Calculated properties

NaP [P212121], (001) surface, 15.1 Å film by hybrid DFT (HSE06) → ionization energy 2.83 eV
lutetium cobalt germanide LuCo<sub>2</sub>Ge<sub>2</sub> [I4/mmm] by DFT (PBEsol) → formation energy -0.63 eV/atom
W<sub>2</sub>V<sub>2</sub>S<sub>5</sub>Se<sub>3</sub> [P3m1], Al<sub>W</sub> defect (site 2 of 2), 1 out of 6 by r²SCAN+D3(BJ) → density of states within about 0.4 eV of the Fermi level 0.305 states/eV per atom, spin polarisation near the Fermi level -19.62 %, net spin moment of the cell 5.743 μB, largest spin moment on one atom 0.992 μB
Fe5Sn [P2/m] by v2-sregTM → net magnetic moment 1.95 μB/atom
VTeSe<sub>4</sub> [C2/m], Bi<sub>Te</sub> defect, 1 out of 6 by r²SCAN+D3(BJ) → lattice constant a 12.20 Å, lattice constant b 3.656 Å, lattice constant c 6.681 Å, mean distance from the doped site to its 6 nearest neighbours 2.824 Å, change in volume per atom 0.098 %
Yb-Cd compound YbCd<sub>2</sub> [P6<sub>3</sub>/mmc] by DFT (r2SCAN) (remark: doubtful) → formation energy -0.36 eV/atom
Cu-Al compound Cu<sub>4</sub>Al [P2<sub>1</sub>3] by DFT (r2SCAN) → density of states within about 0.4 eV of the Fermi level 0.291 states/eV per atom
B20 NiSi [P2<sub>1</sub>3] by DFT (PBEsol) → volume 11.2 Å³/atom; vs lab value: NiSi (Pnma): volume = 12.15 Å³/atom (diffraction)
Co-Ni-Cu compound Co<sub>3</sub>NiCu<sub>6</sub> [C2] by DFT (r2SCAN) → formation energy 0.08 eV/atom
CrMnSb<sub>2</sub>O<sub>8</sub> [Cmmm] by DFT (PBEsol) (remark: not the ground state; without LO-TO splitting) → highest zone-center phonon frequency 654 cm-1
niobium titanium carbide NbTi<sub>2</sub>C<sub>3</sub> [P-3m1], V<sub>C</sub><sup>0</sup> defect (next to 3 Nb and 3 Ti), 24-atom host supercell, chemical potentials taken from the elemental phases by PET-OMAD-S (machine-learned potential) → formation energy 0.86 eV
Mg-Sc-Co-Ni compound Mg<sub>4</sub>Sc<sub>4</sub>CoNi [Cmmm] by SevenNet-l3i5 (machine-learned potential) → formation energy -0.22 eV/atom